DFT results

Sn2Si2CGe3 [Cmm2, no. 35], +4.5% shear strain between [001] and [010] / DFT-LDA / calculated electronic band gap: 0.0 eV
CSi5 [R32, no. 155], +1% biaxial strain in the (0001) plane / PBEsol0 / calculated electronic band gap: 1.5 eV
La3Au2 [I4/mmm, no. 139] / DFT-LDA / calculated electronic band gap: 0.0 eV
CdAuF5 [P-1, no. 2], -2.25% biaxial strain in the (001) plane, other dimensions held / CAM-B3LYP / calculated electronic band gap: 7.5 eV
Hf4InC2As [P-6m2] / rSCAN / calculated electronic band gap: 0.0 eV
Cd2Al3GaSe8 [C2, no. 5] / DFT (PBEsol) / calculated electronic band gap: 1.9 eV
PbMnWO6 [P312], on the lattice of BaMnWO6 / DSH / calculated electronic band gap: 2.6 eV
Sc2InAlN4 [P4mm, no. 99] / r2SCAN meta-GGA / calculated electronic band gap: 0.6 eV
RuCu3Al3 [R3m, no. 160], +2% uniaxial strain along [11-20] / HSE06 hybrid DFT / calculated electronic band gap: 0.0 eV
Sc2RePt3Si4 [P-4m2], on the lattice of Y2RePt3Si4 / HSE12 / calculated electronic band gap: 0.0 eV
BaCu2O2 [I41/amd, no. 141], +2% uniaxial strain along [001] / B3PW91 / calculated electronic band gap: 3.3 eV
ferric sulfide [C2/m, no. 12] / PBEsol+SOC / calculated electronic band gap: 0.0 eV
cubic KTO, +1% biaxial strain in the (110) plane / HSE06 hybrid DFT / calculated electronic band gap: 3.4 eV [experiment: unstrained KTaO3 (Pm-3m): band gap 3.42 eV]
barium dititanate [C2/m, no. 12] / r²SCANh / calculated electronic band gap: 3.1 eV [experiment: BaTi2O5 (C2): band gap 3.4 eV (single crystal, optical absorption edge)]
Mg4CdHgS6 [P1] / B3LYP / calculated electronic band gap: 3.4 eV
LiCu4In [F-43m, no. 216] / DFT-LDA / calculated electronic band gap: 0.0 eV
VWMoMn [P-43m] / r2SCAN meta-GGA / calculated electronic band gap: 0.0 eV
C30H32N2O2 [P-1], at 4 GPa / DD-RSH-CAM / calculated electronic band gap: 1.9 eV
C3I3N3 [R-3c, no. 167], at 1.5 GPa / HSE06+D3 / calculated electronic band gap: 3.5 eV
C10H24P2O4 [C2/m, no. 12], +2% uniaxial strain along [001] / rVV10 / calculated electronic band gap: 3.2 eV
Mg3HfTi2Ag6 [Cmmm, no. 65], +1% uniaxial strain along [100] / HISS / calculated electronic band gap: 0.0 eV
Y2InGaAl3P7 [Cm, no. 8] / HSE06 hybrid DFT / calculated electronic band gap: 2.0 eV
Mg4ZnSSe4 [P1], -2% uniaxial strain along [001] / HSE06 hybrid DFT / calculated electronic band gap: 3.5 eV
SrCaCu2As2 [P-3m1], +0.75% uniaxial strain along [0001] / DFT (PBEsol) / calculated electronic band gap: 0.0 eV